{"compound": "TaWB", "space_group": "Cmcm", "system": "(131) surface", "method": "DFT (r2SCAN)", "surface formation energy [J m-2]": 3.67}
{"compound": "Ga5GeAs3Te", "space_group": "P1, triclinic", "method": "r2SCAN+rVV10", "elastic shear modulus [GPa]": 42, "Young's modulus [GPa]": 103}
{"compound": "defect chalcopyrite ZnGa2Te4", "space_group": "I-4", "method": "r2SCAN+rVV10", "atomic volume [Å³/atom]": 30.1}
{"compound": "Mg4ZnSe5", "space_group": "I-4", "system": "temperature: 600, bands: hse06, carriers: electrons, doping: 19", "method": "strained cells' stresses (r2SCAN+rVV10)", "P-wave modulus M as provided to AMSET [GPa]": 79}
{"compound": "Mg3CdTe4", "space_group": "P-43m", "method": "perturbation theory (r2SCAN)", "high-frequency dielectric constant ε_∞ used in the AMSET calculation": 5.5}
{"compound": "PbMn2O6", "space_group": "P-31m", "method": "r2SCAN+U", "r2SCAN+U BTE phonon MFP at 50% thermal conductivity accumulation at 300 K [nm]": 108.4, "four-phonon contribution to the total scattering rate of heat-carrying phonons at 300 K (BTE, r2SCAN+U) [%]": 3.0}
{"compound": "Hf8C4N3", "space_group": "C2/m", "method": "DFT (r2SCAN)", "imaginary part of the interband dielectric function averaged over 800–2500 nm": 27.5, "average 700–1350 nm optical absorption per particle volume for a small spherical nanoparticle in water [μm² per μm³]": 7.5, "average 400–700 nm optical absorption per particle volume for a small spherical nanoparticle in water [μm² per μm³]": 21.4}
{"compound": "W4Ni2C", "space_group": "Fd-3m, cubic", "method": "DFT (r2SCAN)", "rms Fermi velocity [10⁵ m/s]": 3.42, "plasma frequency for light polarized along a [eV]": 3.58, "plasma energy along the b direction [eV]": 3.58, "plasma frequency along the c axis [eV]": 3.58}
{"compound": "Sr3Au", "space_group": "Cmcm, orthorhombic", "method": "DFT (r2SCAN)", "rms Fermi velocity [10⁵ m/s]": 3.79, "plasma frequency for light polarized along a [eV]": 2.48, "plasma energy along the b direction [eV]": 3.15, "plasma frequency along the c axis [eV]": 3.28}
{"compound": "chalcopyrite CuGaTe2", "lab value": "electronic permittivity 8 (chalcopyrite, from refractive index squared)", "method": "r2SCAN+rVV10 with independent particles and HSE06's gap", "polarization-dependent absorption edge shift [eV]": 0.03, "ion-clamped dielectric constant within the independent-particle approximation (IPA)": 10.15, "photovoltaic efficiency limit for an absorber thickness of 500 nm [%]": 30.7, "optical absorption coefficient α at 589 nm [per μm]": 7.44}
{"compound": "La4GeTe3", "space_group": "Cmmm, orthorhombic", "system": "wavelength: 633, thickness: 10", "method": "DFT-PBEsol", "average 400–700 nm optical absorption per particle volume for a small spherical nanoparticle in water [μm² per μm³]": 13.5, "average 700–1350 nm optical absorption per particle volume for a small spherical nanoparticle in water [μm² per μm³]": 11.1, "imaginary part of the interband dielectric function averaged over 800–2500 nm": 6.6}
{"compound": "NdRh2Al10", "space_group": "Cmcm, orthorhombic", "method": "DFT (r2SCAN)", "elastic shear modulus [GPa]": 76, "Young's modulus [GPa]": 188}
{"compound": "Tb5BiTe5", "space_group": "C2/m", "system": "(101) surface", "method": "r2SCAN+rVV10", "surface formation energy [J m-2]": 0.59}
{"compound": "Sc5Ti3N8", "space_group": "R-3m, rhombohedral", "method": "phonons alone in PBEsol, at 300 K", "electron mean free path at 300 K [nm]": 9.4}
{"compound": "MgTiIn2", "space_group": "P4/mmm, tetragonal", "system": "(111) surface", "method": "DFT-PBEsol", "work function [eV]": 4.22}
{"compound": "ScGe2", "space_group": "Cmcm", "method": "DFT (r2SCAN)", "atomic volume [Å³/atom]": 18.4}
{"compound": "M'-type GdTaO4", "method": "r2SCAN with the gap of HSE06, with independent particles", "imaginary part of the film's refractive index at 248 nm": 0.00, "film RI at 248 nm": 2.33}
{"compound": "α-BiNbO4", "method": "strained cells' stresses (r2SCAN+rVV10)", "P-wave modulus M as provided to AMSET [GPa]": 141}
{"compound": "SrMg5Sb4", "space_group": "P-3m1", "system": "temperature: 300", "method": "Boltzmann equation in the hybrid HSE06", "direction-averaged lattice thermal conductivity κ_lat at 300 K from the HSE06 phonon BTE [W/mK]": 1.26, "lowest directional lattice thermal conductivity at 300 K from the Boltzmann transport equation with HSE06 [W/mK]": 1.23, "κ_ph anisotropy ratio (max/min, 300 K, HSE06-BTE)": 1.06, "average phonon broadening relative to mode frequency at 300 K from the BTE with the HSE06 hybrid functional [%]": 4.94, "off-diagonal fraction κ_OD/κ_L at 300 K from phonon Boltzmann transport at the HSE06 level [%]": 14.98}
{"compound": "As2OSe2", "space_group": "P-1, triclinic", "method": "phonons at Γ and the response to a field (r2SCAN+rVV10)", "DC dielectric constant specified in the AMSET settings": 16.3, "effective phonon energy for polar optical scattering [meV]": 28}
{"compound": "Ag3SnTe4", "space_group": "I-42m", "method": "r2SCAN+rVV10", "κ-weighted median phonon MFP (r2SCAN, BTE, 300 K) [nm]": 47.3, "Γ_4ph/Γ_total of heat-carrying phonons at 300 K (r2SCAN, BTE) [%]": 33.5}
{"compound": "Rb2Zn3SiAs4", "space_group": "C222, orthorhombic", "method": "r2SCAN+rVV10", "incompressibility [GPa]": 36}
{"compound": "ZrB12", "space_group": "Fm-3m", "lab value": "volume 7.81 Å³/atom (140 K, diffraction)", "method": "DFT (r2SCAN)", "atomic volume [Å³/atom]": 7.8}
{"compound": "K2ZnO2", "space_group": "Ibam", "method": "hybrid DFT (HSE06)", "atomic volume [Å³/atom]": 16.9}
{"compound": "Ti2TcCo", "space_group": "Fm-3m, cubic", "method": "r2SCAN+DMFT at 600 K with a fixed double counting", "relative change in ρ at one-tenth of the assumed scattering rate [%]": 87}
{"compound": "LaSc3Te6", "space_group": "P2_1/m, monoclinic", "method": "hybrid DFT (HSE06)", "calculated E_g [eV]": 0.49}
{"compound": "STAS (Sr3Al3TaSi2O14)", "system": "gap: HSE06, wavelength: 470, thickness: 500", "method": "an independent-particle absorption spectrum (r2SCAN, shifted to HSE06's gap)", "calculated offset of the absorption edge above E_g [eV]": 0.05, "index of refraction n for 470 nm light": 1.75, "birefringence value (Δn) at λ = 470 nm": 0.020}
{"compound": "HgZn2Te3", "space_group": "Cc, monoclinic", "method": "AMSET without the carriers' screening of phonons (r2SCAN's bands fitted to HSE06's, with spin-orbit coupling)", "μ_p at 600 K from AMSET [cm²/(V s)]": 29, "AMSET power factor S²σ at optimal hole doping at 600 K [μW/(cm K²)]": 12.2, "AMSET-predicted Seebeck coefficient α at n_h = 10¹⁹ cm⁻³ and T = 600 K [μV K⁻¹]": 358, "ZT_max (p-type, T = 600 K, κ_ph assumed)": 0.50, "hole mobility μ_h at 600 K along the second-highest-mobility axis (AMSET) [cm²/(V s)]": 28, "1/τ_POP (holes, pure crystal, 600 K) [per ps]": 114.8}
{"compound": "Tl2Ti4O9", "space_group": "C2/m, monoclinic", "system": "gap: HSE06, wavelength: 589, thickness: 500", "method": "an independent-particle absorption spectrum (r2SCAN, shifted to HSE06's gap)", "calculated offset of the absorption edge above E_g [eV]": 0.27, "index of refraction n for 589 nm light": 2.33, "birefringence value (Δn) at λ = 589 nm": 0.109}
{"compound": "ZnAlCrO4", "space_group": "Imma, orthorhombic", "method": "Boltzmann equation in r2SCAN+U", "proportion of κ_lat due to intermode phonon tunnelling at 300 K (Boltzmann transport, r²SCAN+U) [%]": 1.25, "average phonon linewidth-to-frequency ratio at 300 K from the Boltzmann transport equation with r2SCAN+U [%]": 0.71}
{"compound": "antifluorite K2Te", "method": "r2SCAN+rVV10", "net spin moment [μ_B/atom]": 0.00}
{"compound": "Y2Nb2C3", "space_group": "C2/m, monoclinic", "method": "DFT (r2SCAN)", "intrinsic London penetration depth from r²SCAN, with any correction for spin-orbit coupling [nm]": 73, "clean-limit coherence length (r2SCAN, with any SOC correction) [nm]": 1036, "λ⟨ω²⟩ (r2SCAN, with any SOC correction) [meV²]": 708, "ω_log (r2SCAN, with any SOC correction) [meV]": 32.6, "J_d (clean limit) [MA/cm²]": 1.8}